Calculated properties

formula; space group; system; method; remark; result; experiment
double perovskite Ba2MgWO6; Fm-3m, cubic; -; PET-OMat-S (machine-learned potential); -; volume per atom 13.9 Å^3/atom; volume = 13.32 Å³/atom (diffraction)
KH; Fm-3m, cubic; -; DFT (PBEsol); without LO-TO splitting; ω_max(Γ) 470 cm-1; -
antifluorite Na2Te; -; at 6 GPa; DFT (PBEsol); -; "G_H 11.32 GPa; VRH-averaged elastic modulus E 31.27 GPa; second-order elastic constant C11 56.49 GPa; second-order elastic constant C12 37.49 GPa; second-order elastic constant C44 12.73 GPa"; -
PtCuAl3; P3m1, trigonal; -; DFT (LDA); -; mean density of states in a window of roughly ±0.2 eV centred on E_F 0.200 states/eV per atom; -
B3 BeS; -; at 6 GPa; DFT (PBEsol); -; bulk modulus B_0 120 GPa; BeS (F-43m) at ambient pressure: bulk modulus = 105 GPa
BaGaGeH; P3m1, trigonal; -; PET-OMAD-S (machine-learned potential); without LO-TO splitting; ω_max(Γ) 1135 cm-1; -
face-centered cubic Zr; -; -; DFT (PBEsol); -; "mean density of states in a window of roughly ±0.2 eV centred on E_F 1.427 states/eV per atom; avg. Fermi velocity v_F 5.082 10⁵ m/s; direction-averaged ω_p 6.899 eV; mean ρ_0 × λ over crystal directions 5.658 10⁻¹⁶ Ω m²"; -
ScAlN2; P-4m2; -0.75% biaxial strain in the (100) plane; HSEsol; -; calculated minimum direct band gap 4.150 eV; -
blue gold (AuIn2); -; under biaxial strain of +1% in the (111) plane; PET-MAD-S 1.6 (machine-learned potential); -; lowest q = 0 optical phonon frequency ν_opt (minus sign if imaginary) 105.1 cm-1; -
YAlN2; P3m1, trigonal; under biaxial strain of -2% in the (0001) plane; DFT (PBEsol); -; "m_h* (harmonic average over directions) 1.188 m_e; G_H 37.13 GPa; VRH-averaged elastic modulus E 102.8 GPa; second-order elastic constant C11 217.1 GPa; second-order elastic constant C12 96.00 GPa"; -
B2 WMo; -; -; AM05; doubtful; avg. Fermi velocity v_F 5.928 10⁵ m/s; -
YInN2; P3m1, trigonal; -; DFT (PBEsol); -; electron effective mass m* 0.12 m_e; -